DFT results

| crystal | system | method | remark | calculated bandgap energy [eV] | lab value |
|---|---|---|---|---|---|
| α-PbF<sub>2</sub> | -1% (010) biaxial strain | HSE06@PBE | doubtful: the step to a band edge, which was taken from another method's bands, may not hold here | 5.53 | unstrained PbF2 (Fm-3m): band gap = 5.84 eV (298 K, reflectance) |
| NbMo2ReS8 | sheet, +3% biaxial strain in its plane | RPBE | - | 0.71 | - |